Task: estimate the DFT-PBEsol result for orthorhombic InAl2Ag3Zr6 (Cmmm, no. 65).
Answer: bulk modulus 113 GPa

Q: What does GW (G₀W₀@HSE06) give for TeSO6 (R-3) (on the lattice of TeSeO6)?
A: The calculated band gap E_g is 2.8 eV.

Q: What does HISS give for MoP (Cmcm) (remark: without LO-TO splitting)?
A: The highest-frequency Γ mode without LO–TO splitting is 476 1/cm.
Experimentally, MoP (P-6m2) has a highest zone-centre phonon of 409 cm⁻¹ (single crystal, Raman at room temperature).

Task: estimate the DFT-PBEsol result for K2Te (P4/nmm) (remark: without LO-TO splitting).
Answer: highest-frequency Γ mode without LO–TO splitting 149 1/cm

Task: estimate the DFT-PBEsol result for orthorhombic ordered Sc0.5Al0.5N (Pmc2_1, no. 26).
Answer: enthalpy of formation -1.6 eV/atom

Q: What does DFT-PBEsol give for tetragonal SbTe3 (P4/mmm, no. 123) (remark: without LO-TO splitting)?
A: The highest-frequency Γ mode without LO–TO splitting is 153 1/cm.

Q: What does r²SCAN+D3(BJ) give for AlS (P63/mmc)?
A: The average volume per atom is 22 A^3/atom.

Task: estimate the optB88-vdW result for tetragonal AlW2 (I4/mcm, no. 140) (remark: without LO-TO splitting).
Answer: highest-frequency Γ mode without LO–TO splitting 517 1/cm

Task: estimate the DFT-HSE06 result for orthorhombic Al3NPAs (Imm2, no. 44) (-0.5% uniaxial strain along [010]).
Answer: calculated band gap E_g 1.2 eV

Q: What does DFT-r2SCAN give for monoclinic Ca2N2F (C2/c, no. 15) (-1% biaxial strain in the (001) plane)?
A: The first-shell N bond distance (max.) is 1.326 Å and the ε_⊥ (normal to the (001) plane) is 0.600 %.

Task: estimate the PET-OMat-S (machine-learned potential) result for tetragonal Cu2RuZr (P4/mmm, no. 123).
Answer: average volume per atom 15 A^3/atom

Task: estimate the PET-OMat-S (machine-learned potential) result for AgCuCdSnSe2S2 (P1).
Answer: polycrystalline shear wave velocity 1.844 km s⁻¹ and Debye temperature from elastic constants 210.6 K

Task: estimate the r²SCANh result for orthorhombic ZnSrO2 (Cmcm, no. 63) (on the lattice of BaZnO2).
Answer: calculated band gap E_g 3.0 eV
As measured, ZnSrO2 (Pnma) has a band gap of 3.95 eV (nanostructure, optical absorption edge).

Q: What does DFT-r2SCAN give for monoclinic ordered Ga0.25In0.75As (P2/m, no. 10) (at 6 GPa)?
A: The lattice parameter a is 6.564 Å, the cell length b is 3.813 Å, the cell parameter along the c axis is 6.627 Å, the crystal density is 7.148 g cm⁻³, the mean nearest-neighbour distance is 2.696 Å and the shortest Ga–neighbor distance in the first coordination shell is 2.658 Å.

Q: What does DFT-PBEsol give for tetragonal Zn2OS (I-42d, no. 122) (remark: doubtful)?
A: The direction-averaged optical dielectric constant is 5.938 and the long-wavelength index of refraction (isotropic average) is 2.437.

Task: estimate the DFT-r2SCAN result for L21 AlFe2Nb (+1% biaxial strain in the (110) plane).
Answer: strain energy per atom 3.429 meV atom⁻¹ and average in-plane stress (σ_xx + σ_yy)/2 (tensile > 0) 4.507 GPa

Task: estimate the DFT-PBEsol result for rhombohedral ScLaP2 (R-3m, no. 166).
Answer: enthalpy of formation -1.5 eV/atom

Task: estimate the DFT-HSE06 result for tetragonal VLaNaO4 (P4/nmm, no. 129) (-1.5% uniaxial strain along [001]) (remark: not the ground state).
Answer: calculated band gap E_g 2.4 eV

Task: estimate the rev-vdW-DF2 result for hexagonal GaNiO3 (P6_3/mmc, no. 194) (-1% biaxial strain in the (11-20) plane).
Answer: net magnetic moment μ 0.2 μ_B/atom

Task: estimate the DFT-PBEsol result for tetragonal CuHfSc2 (P4/mmm, no. 123) (-1% uniaxial strain along [001]).
Answer: average volume per atom 19 A^3/atom

Q: What does DFT-PBEsol give for monoclinic GaCdCuTe3 (Cm, no. 8)?
A: The G_VRH is 20.68 GPa, the Young's modulus (Voigt–Reuss–Hill average) is 54.52 GPa, the Poisson's ratio (Voigt–Reuss–Hill average) is 0.318, the isotropic aggregate V_P is 3.600 km s⁻¹, the polycrystalline shear wave velocity is 1.859 km s⁻¹ and the Debye temperature from elastic constants is 201.5 K.

Q: What does PBEsol+D4 give for GaAlNAs (Pmn21)?
A: The density of electronic states g(E) within roughly 0.2 eV on either side of the Fermi level is 0.101 states/eV per atom.

Q: What does DFT-HSE06 give for CsRb2MgBr5 (Immm) (-1.5% biaxial strain in the (100) plane)?
A: The calculated smallest valence-to-conduction band gap at the same k-point is 5.017 eV.

Q: What does MACE-MPA-0 (machine-learned potential) give for orthorhombic NbTaHfC2 (Imm2, no. 44)?
A: The enthalpy of formation is -0.7 eV/atom.

Task: estimate the LAK result for tetragonal Rh2MoMg (P4/mmm, no. 123).
Answer: density of electronic states g(E) within roughly 0.2 eV on either side of the Fermi level 0.649 states/eV per atom

Q: What does DFT-r2SCAN give for cubic Lu4C3 (I-43d, no. 220)?
A: The lowest q = 0 optical phonon frequency ν_opt (minus sign if imaginary) is 69.38 1/cm.

Q: What does DFT-r2SCAN give for hexagonal PdSrSb (P-6m2, no. 187) (+3% uniaxial strain along [1-100])?
A: The lowest q = 0 optical phonon frequency ν_opt (minus sign if imaginary) is 89.82 1/cm.

Task: estimate the PET-OMAD-S (machine-learned potential) result for rhombohedral SnPdS2 (R-3m, no. 166).
Answer: stiffness matrix element C44 50.55 GPa, Poisson's ratio (Voigt–Reuss–Hill average) 0.339, isotropic aggregate V_P 4.676 km s⁻¹, polycrystalline shear wave velocity 2.305 km s⁻¹ and Debye temperature from elastic constants 292.6 K

Q: What does DFT-HSE06 give for orthorhombic PtRuO4 (Cmmm, no. 65) (+2.4% biaxial strain in the (001) plane) (remark: doubtful: the run may have ended in a false, metastable or unconverged electronic or spin state)?
A: The calculated band gap E_g is 0.0 eV.

Task: estimate the optPBE-vdW result for trigonal ZrCrAs2 (P-3m1, no. 164).
Answer: enthalpy of formation -0.6 eV/atom

Task: estimate the DFT-r2SCAN result for tetragonal Co2Zn2N (P4/mmm, no. 123).
Answer: net magnetic moment μ 0.4 μ_B/atom

Q: What does DFT-r2SCAN give for B19 RhMo (+1.2% uniaxial strain along [010])?
A: The lowest q = 0 optical phonon frequency ν_opt (minus sign if imaginary) is 37.43 1/cm.